First-principles data

HSE06 hybrid DFT run on Ni4ZnAl (No. 12) finished: calculated E_g = 0.0 eV
HSE06+D3 run on PtSSe (Pm) finished: calculated E_g = 0.7 eV
HSEsol run on NaO (010) (No. 71), 12.1 Å film finished: calculated E_g = 3.0 eV
HSE06 hybrid DFT run on BaRh2Cd (No. 59) finished: calculated E_g = 0.0 eV
HSE06 hybrid DFT run on RhCo2Ni2Al5 (P4/mmm), (101) surface, 5.6 Å film finished: calculated E_g = 0.0 eV
N12 run on Pd5S2 (No. 15) finished: calculated E_g = 0.0 eV
HSE06 hybrid DFT run on K3InBr4 (100) (No. 139), 9.8 Å film finished: calculated E_g = 3.5 eV
DFT (PBEsol) run on SrIrIn2, (001) film, about 8 Å thick, with Cd for the outermost In finished: calculated E_g = 0.0 eV
r²SCAN+D3(BJ) run on BaSrMgH6 (P3m1) finished: calculated E_g = 3.5 eV
HSE06 hybrid DFT run on ScZr2In3 (Cmmm), (100) surface, 6.6 Å film finished: calculated E_g = 0.0 eV
HSEsol run on LuRe2 (P63/mmc), (10-10) surface, 13.8 Å film finished: calculated E_g = 0.0 eV
r²SCAN+rVV10 run on PbMn2Cl6 (No. 162) finished: calculated E_g = 3.1 eV
HISS+SOC run on CdHg2ZnS4 (I-42m), (100) surface, 14.3 Å film finished: calculated E_g = 2.0 eV
HLE17 run on SrAlSiH (11-20) (No. 156), 12.6 Å film finished: calculated E_g = 1.1 eV; vs expt.: bulk SrAlSiH (P3m1): band gap = 0.63 eV (powder, optical absorption)
HSE06 hybrid DFT run on Y3AlN (110) (No. 63), 6.8 Å film finished: calculated E_g = 0.0 eV
DFT (PBEsol) run on Ir6Al2B, thin (111)-oriented layer, about 9 Å thick (on the ordered crystal's own axes) finished: calculated E_g = 0.0 eV
HISS+SOC run on Na2UO4 (Pbam), (100) surface, 11.4 Å film finished: calculated E_g = 4.1 eV
HSEsol run on Ba4SO3 (Cmce) finished: calculated E_g = 3.1 eV
PBEsol+DMFT run on InCo3N (No. 221) finished: calculated E_g = 0.0 eV
r2SCAN meta-GGA run on AgZnGaTe3 (Cm), (010) surface, 10.8 Å film finished: calculated E_g = 1.6 eV
rMS-RPBEl run on SnZrBr6 (R-3), (11-20) surface, 13.6 Å film (remark: doubtful: the cells may differ in a second way, such as a distortion that only some of them made, so their differences needn't come from the stated change) finished: calculated E_g = 2.6 eV
HSE06 hybrid DFT run on BaSrRu2Te2O12 (C2) finished: calculated E_g = 2.0 eV
r2SCAN meta-GGA run on full-Heusler TiFe2Si finished: calculated E_g = 0.8 eV; vs expt.: TiFe2Si (full Heusler L2_1, Fm-3m): band gap = 0.4 eV (film, 300 K, optical absorption)
r²SCAN+D3(BJ) run on HfSSe (No. 12) finished: calculated E_g = 1.0 eV